Simulation summary

PBEsol gives the V<sub>Zr</sub><sup>×</sup> defect (site 2 of 2) in Zr<sub>3</sub>Pd<sub>3</sub>Zn<sub>2</sub>Al in Amm2 (supercell size: 27 atoms) (remark: doubtful: it relaxed to a cell whose proportions differ from the given one's by over 8%) an electronic DOS in a window of about ±0.4 eV centered on the Fermi energy of 0.715 states/eV per atom. PBEsol gives the Pt<sub>Si</sub> defect in ringwoodite (Mg<sub>2</sub>SiO<sub>4</sub>) (site fraction 1/8) an energy of substitution of 10.91 eV. PBEsol predicts that the (100) surface of RaAgPoF in P4/nmm (9.4 Å film) has an E<sub>vac</sub> − E<sub>VBM</sub> of 3.52 eV. PBEsol gives the Fe<sub>Rh</sub> defect (10-fold site) in YRh<sub>4</sub>Ga<sub>6</sub> in P-6m2 (site fraction 1/12) an electronic DOS in a window of about ±0.4 eV centered on the Fermi energy of 0.452 states/eV per atom. r2SCAN gives Pb substituting for Ba in BaCaCuO3 in P-1 (1 in 6) an electronic DOS in a window of about ±0.4 eV centered on the Fermi energy of 0.127 states/eV per atom. HSE06 predicts that Mg4Au3In in R-3m has an electronic DOS in a window of about ±0.2 eV centered on the Fermi energy of 0.238 states/eV per atom. LDA predicts that a freestanding sheet of Sn<sub>3</sub>Se<sub>2</sub>S<sub>4</sub> in P-1 (layer count 1) has a m<sub>h</sub>* (harmonic average over directions) of 0.433 m_0. r2SCAN+D4 predicts that the (100) surface of LiSbS in P2<sub>1</sub>/m (slab thickness = 8.8 Å) has a conduction band minimum below the vacuum level of 3.95 eV. r2SCAN+rVV10 predicts that the (001) surface of Na<sub>2</sub>Li<sub>2</sub>IrO<sub>4</sub> in C2/m (slab thickness = 12.0 Å) has a net spin moment of 0.11 μB/atom. r2SCAN predicts that VMo<sub>3</sub> in Immm has a volume per atom of 15.0 Å³ per atom. PBEsol gives PbSn<sub>3</sub>Te<sub>3</sub>Se in Amm2 a highest Γ-point phonon frequency of the simulation cell of 127.5 1/cm. HISS gives the Si<sub>As</sub> defect in Co<sub>2</sub>AsO<sub>4</sub>Cl in P2<sub>1</sub>/m (site fraction 1/4) (remark: doubtful) a theoretical largest eigenvalue gap in the neighborhood of the Fermi level of 1.862 eV. HSE06 predicts that the (110) surface of half-Heusler ZrIrAs in F-43m (slab thickness = 17.2 Å) has a theoretical band gap of 0.41 eV. HSE06 predicts that Ag2CdSiS4 in Pmn21 has a theoretical largest eigenvalue gap in the neighborhood of the Fermi level of 2.208 eV and a theoretical highest occupied to lowest unoccupied eigenvalue gap of 2.208 eV. Measurements on it find a band gap of 2.56 eV (powder, diffuse reflectance). PBEsol predicts that the V<sub>I</sub><sup>×</sup> defect (next to 2 Ga, 3 K and 1 Na) in K<sub>2</sub>NaGaI<sub>4</sub> in P2/m (32-atom supercell, referenced to the pure elements) has an E<sub>f</sub> of 3.26 eV. r2SCAN predicts that the (110) surface of FePd3Cu in Cmcm (7.6 Å film) has a net spin moment of 0.88 μB/atom. r2SCAN gives Sn substituting for Pb in Na2PbI4 in Cmmm (1 in 4) a lattice constant a of 9.139 Å, a b-axis lattice constant of 13.02 Å, a length of lattice vector c of 4.588 Å, a ⟨d<sub>NN</sub>⟩ (dopant site, 6-fold coordination) of 3.204 Å and a relative change in mean atomic volume of -0.348 %. r2SCAN+D3(BJ)-ATM gives Mg<sub>2</sub>Zn<sub>3</sub>O<sub>5</sub> in C2 a m<sub>h</sub>* (harmonic average over directions) of 1.040 m_0. PBEsol predicts that a substitutional vanadium impurity at the zirconium site in Hf<sub>3</sub>Zr<sub>3</sub>NbN<sub>8</sub> in R-3m (site fraction 1/6) has an electronic DOS in a window of about ±0.4 eV centered on the Fermi energy of 0.315 states/eV per atom, a degree of spin polarisation around E<sub>F</sub> of 1.28 %, a total spin magnetic moment of the cell of 1.356 μB and a largest on-site spin moment of 1.153 μB. PBEsol+DMFT predicts that the P<sub>N</sub> defect in Ba<sub>3</sub>FeN<sub>3</sub> in P6<sub>3</sub>/m (site fraction 1/12) has a largest local d moment surviving at long times in the paramagnet of 2.244 μB and an instantaneous d-shell moment (maximum over sites) of 2.586 μB. HSE06 gives the S<sub>B</sub> defect in AlB2-type ZrB<sub>2</sub> (site fraction 1/16) an electronic DOS in a window of about ±0.4 eV centered on the Fermi energy of 0.224 states/eV per atom. PBEsol gives the V<sub>Pu</sub><sup>×</sup> defect (4-fold site) in Pu<sub>3</sub>Al in P4mm (32-atom host supercell, Al-rich regime) an E<sub>f</sub> of 1.47 eV. PBEsol gives the Ru<sub>Ir</sub> defect in Ca<sub>4</sub>Ir in I4<sub>1</sub>/amd (site fraction 1/6) an energy of substitution of 1.55 eV. HSE06 predicts that the (010) surface of MnFeGe in Pmmn (slab thickness = 9.4 Å) has an electronic DOS in a window of about ±0.2 eV centered on the Fermi energy of 0.342 states/eV per atom, a degree of spin polarisation around E<sub>F</sub> of -3.47 % and a largest on-site spin moment of 4.234 μB. HSE06 gives MgZn<sub>3</sub>Mo<sub>4</sub>O<sub>16</sub> in C2 a volume per atom of 11.0 Å³ per atom. r2SCAN gives the V<sub>Zn</sub><sup>×</sup> defect (4-fold site) in MgZn<sub>3</sub>Si<sub>2</sub>O<sub>8</sub> in Imm2 (supercell size: 28 atoms) an average outward relaxation of the first-neighbor shell around the defect of 0.069 Å and a maximum displacement of a host atom from its unrelaxed position of 0.077 Å. rVV10 predicts that Cu<sub>2</sub>Sb<sub>2</sub>Se<sub>5</sub> in C2/m has a formation energy per atom of -0.12 eV atom⁻¹. PBEsol predicts that a neutral Ti-on-Hf antisite in HfTiRh6 in P4/mmm (32-atom cell, from the pure elements) has an E<sub>f</sub> of 0.37 eV. PBEsol+U gives the (010) surface of KMnF<sub>4</sub> in P2<sub>1</sub>/c (slab thickness = 3.8 Å) a conduction band minimum below the vacuum level of 4.51 eV. mTASK predicts that a (110)-oriented film of HfTiMoNi (≈9 Å thick, Ni → Pt substitution at the outermost Ni sites) has a WF of 3.98 eV. PBEsol predicts that Sb substituting for Te (site 3 of 7) in HgZn7SeTe7 in Pm (1 in 14) (remark: doubtful) has a total spin magnetic moment of the cell of 0.332 μB and a largest on-site spin moment of 0.056 μB. r2SCAN+D3(BJ) gives La6SbAs2Br6 in P-31m a volume per atom of 33.2 Å³ per atom.